## hexagonal Pb2SeTe (P-6m2, No. 187)
hybrid DFT (HSE06) results
calculated Eg: 1.29 eV
experiment: PbSe0.5Te0.5 (alloy, Fm-3m): band gap = 0.3 eV (300 K, optical gap)

## tetragonal TaNi (P4/nmm, No. 129), (001) in-plane biaxial strain of -0.75%
DFT (r2SCAN) results
min. optical phonon freq. at Γ (imag. as negative): 142.7 1/cm

## tetragonal Mn2FePb (P4/mmm, No. 123)
hybrid DFT (HSE06) results
remark: doubtful; without LO-TO splitting
highest Γ-point phonon frequency: 196 1/cm

## CsNa2BiF6 (R3)
DFT (PBEsol) results
ε(0): 7.4